Calculated properties

With GW (G0W0 from PBE), we obtain for ordered Sn0.5Si0.5O2 (#65) (+1.2% biaxial strain in the (010) plane) a calculated minimum direct energy gap of 3.800 eV.
With r²SCAN, we obtain for ordered Ni2Ge0.75Si0.25 (#25) (+0.75% uniaxial strain along [010]) an a-axis length of 3.950 Å, a cell length b of 5.048 Å, a lattice constant c of 6.832 Å, a ρ of 8.722 g/cc, a mean nearest-neighbour distance of 2.346 Å and a shortest Ge nearest-neighbour distance of 2.271 Å.
Calculations on ordered W0.5Mo0.5N (#156) (+1.5% biaxial strain in the (0001) plane, other dimensions held) with DFT-LDA yield a DOS near EF (about ±0.4 eV) of 0.385 states/eV per atom and an average in-plane stress (tensile positive) of 11.90 GPa.
Calculations on face-centered tetragonal In with GGA-PBEsol (remark: doubtful) yield a V/N of 25.7 A^3/atom. As measured, it has a volume of 26.14 Å³/atom (diffraction).
With SevenNet-0 (machine-learned potential), we obtain for AuBiF4 (Cmmm) (remark: doubtful: it includes the strain energy of another functional's geometry) a formation enthalpy of -1.58 eV atom⁻¹.
Calculations on Sc2InGaO6 (R3) with GGA-PBE (remark: doubtful: it includes the strain energy of another functional's geometry) yield a formation enthalpy of -2.56 eV atom⁻¹.
With PBE+D3(BJ), we obtain for W2SnS6 (P3m1) (+6.75% shear strain between [1-100] and [11-20]) a calculated energy band gap of 0.00 eV.
Calculations on TiZr2NbSi4 (#47) with GGA-PBE yield a V/N of 16.7 A^3/atom.
Calculations on tetragonal PbTiO3 (#99) (+1.2% uniaxial strain along [100]) with GW (G0W0 from PBE) yield a calculated minimum direct energy gap of 4.412 eV.
With RPBE, we obtain for Cu3Ge (#187) a formation enthalpy of 0.15 eV atom⁻¹.
With GGA-PBE, we obtain for ordered BaZr0.5Ti0.5O3 (#25) (at 2 GPa) (remark: doubtful) a hole effective mass mh* harmonically averaged over directions of 1.276 m0.
With GGA-PBEsol, we obtain for CsTiF3 (#221) a calculated energy band gap of 0.00 eV.
Calculations on ordered Si0.5Ge0.5 (#194) with r²SCAN yield a V/N of 17.9 A^3/atom.
With GGA-PBEsol, we obtain for a 2D sheet of MnTe (remark: doubtful) a work function of 4.19 eV.
With r²SCAN, we obtain for CaZn2 (#191) a V/N of 21.6 A^3/atom.
Calculations on CdZn2Te3 (P3m1) with DFT-LDA yield a CBM effective mass of 0.07 m0.
With GGA-PBEsol, we obtain for HfAuGa (P-6m2) (+4.5% biaxial strain in the (0001) plane) a DOS near EF (about ±0.2 eV) of 0.471 states/eV per atom.
With Stillinger-Weber (force field), we obtain for ordered Cd0.5Hg0.5Te (#160) (-1.5% uniaxial strain along [1-100], other dimensions held) an E_strained − E_unstrained of 1.602 meV per atom and a σ (uniaxial, tension positive) of -1.021 GPa.
Calculations on Zn3SSeTe (#156) with GGA-PBEsol (remark: doubtful: the gap is so narrow that the bands may be inverted) yield a hole effective mass mh* harmonically averaged over directions of 0.224 m0.
With GGA-PBE, we obtain for InGeSbTe4 (I-4m2) (at 6 GPa) a DOS near EF (about ±0.2 eV) of 0.346 states/eV per atom.
Calculations on CdSnS2 (#140) with LAK (remark: doubtful: it includes the strain energy of another functional's geometry) yield a formation enthalpy of -0.20 eV atom⁻¹.
With GGA-PBEsol, we obtain for Ag3Co3Sn2 (#99) a DOS near EF (about ±0.2 eV) of 1.157 states/eV per atom, a spin polarisation near the Fermi level of -63.33 % and a largest on-site spin moment of 1.599 Bohr magnetons.
Calculations on LiFe2Ga3O8 (#53) with PBE+U yield a calculated band gap on the k-point mesh, which may exceed the true gap (0 if below 0.1 eV) of 2.14 eV.
Calculations on SrCdF4 (#123) (on the lattice of SrPbF4) with GGA-PBEsol yield a mean nearest-neighbour distance of 2.496 Å and a ⟨dNN⟩ (Cd site, 8-fold coordination) of 2.482 Å.
With GGA-PBEsol, we obtain for CsBiNb2O7 (#123) a V/N of 15.4 A^3/atom.
Calculations on In4Ga3As7 (#160) (-1% biaxial strain in the (0001) plane) with GGA-PBEsol yield an a-axis length of 4.135 Å, a lattice constant c of 72.24 Å, a ρ of 5.556 g/cc, a mean nearest-neighbour distance of 2.515 Å, a shortest As nearest-neighbour distance of 2.446 Å and a longest As bond length in the first coordination shell of 2.632 Å.
Calculations on SnSi2Ge3 (C222) (-2% biaxial strain in the (001) plane) with GFN1-xTB (tight binding) yield a V/N of 24.0 A^3/atom.
With r²SCAN, we obtain for Ba2SrSi6N2O12 (#143) an a-axis length of 7.493 Å, a lattice constant c of 6.360 Å, a ρ of 4.031 g/cc, a mean nearest-neighbour distance of 1.766 Å, a shortest Si nearest-neighbour distance of 1.587 Å and a longest Si bond length in the first coordination shell of 1.734 Å.
With GGA-PBEsol, we obtain for CuAu-ordered AgInSe2 (#115) (-1.5% biaxial strain in the (110) plane) a lattice strain perpendicular to the (110) planes of 2.292 %.
With r²SCAN, we obtain for NbRu2Mo (#99) a V/N of 15.6 A^3/atom.
With GFN1-xTB (tight binding), we obtain for B2NAs (P-3m1) (remark: doubtful: it relaxed to a cell whose proportions differ from the given one's by over 8%) a V/N of 10.6 A^3/atom.
Calculations on 10H-ZnS (-2.4% uniaxial strain along [0001]) with GGA-PBE yield a mean transverse strain ε_trans of 0.576 %.